DFT results

Crystal & Symmetry & System & Functional & Volume [Å³ per atom] & experimental value \\
\hline
InMo2N3 & P63/mmc & - & DFT (r2SCAN) & 11.8 & - \\
SrOs2O6 & Pmma & - & DFT (r2SCAN) & 12.8 & - \\
CON2S2 & C2/c & - & HSE06+D3 & 16.5 & - \\
LaAlZrO5 & C2 & - & DFT (r2SCAN) & 11.5 & - \\
ScTaO3(SO4) & P1 & - & r2SCAN+rVV10 & 12.0 & - \\
Li2Ba7SrMn2W2Te2O24 & R3m & - & r2SCAN+U & 13.8 & - \\
PdCuC & Cmcm & - & DFT (r2SCAN) & 11.9 & - \\
Zn2HfGeO6 & P21/c & - & DFT (r2SCAN) & 12.6 & - \\
Al2CO5 & P-1 & - & HSE06+D3 & 11.1 & - \\
NaNiO2 & Pna21 & - & r2SCAN+U & 13.0 & NaNiO2 (C2/m): volume 9.98 Å³/atom (diffraction) \\
Ta4B3 & I41/amd & - & DFT (r2SCAN) & 12.2 & - \\
MgAuAs & Pnma & - & DFT (r2SCAN) & 19.2 & - \\
LiAl(SO3)2·10H2O & P1 & - & r2SCAN+rVV10 & 7.7 & - \\
AgAu6Zn2Al & P4mm & - & r2SCAN+rVV10 & 16.2 & - \\
Cu3Mg2AlO8 & P4332 & - & r2SCAN+U & 10.0 & - \\
Ta3MoS8 & Cm & - & rev-vdW-DF2 & 18.9 & - \\
Bi4O2(SO4)S3 & P1 & - & r2SCAN+rVV10 & 17.6 & - \\
CaZr5C3 & P2/c & - & DFT (r2SCAN) & 18.7 & - \\
Sc3AlCrN5 & R3m & - & DFT (r2SCAN) & 10.2 & - \\
ZrW2O7 & Pc & - & r2SCAN+rVV10 & 11.8 & - \\
MgSc2S4 & C2/m & - & DFT (r2SCAN) & 19.2 & MgSc2S4 (Fd-3m): volume 21.43 Å³/atom (diffraction) \\
Ta3AgSi & P21/m & - & DFT (r2SCAN) & 16.8 & - \\
RhAu3Sb2 & P21/c & - & r2SCAN+rVV10 & 19.8 & - \\
NaInS2 & P-4m2 & - & hybrid DFT (HSE06) & 26.7 & NaInS2 (R-3m): volume 20.76 Å³/atom (diffraction) \\
LaGa2P3 & P-1 & spin-restricted & r2SCAN+rVV10 & 21.5 & - \\
Be3In2O4 & C2221 & - & DFT (r2SCAN) & 11.2 & - \\
SrMo2O6 & P-1 & - & DFT (r2SCAN) & 13.4 & - \\
BiMg3O5 & Pnnm & - & r2SCAN+rVV10 & 11.6 & - \\
β′-MoO3 & - & - & r2SCAN+U & 13.4 & volume 13.18 Å³/atom (diffraction) \\
Th2BTe & R-3m & - & r2SCAN+rVV10 & 26.6 & - \\
SrCuMoN3 & P21/c & spin-restricted & DFT (r2SCAN) & 15.1 & - \\
NbAsO3 & P-1 & - & r2SCAN+rVV10 & 15.4 & - \\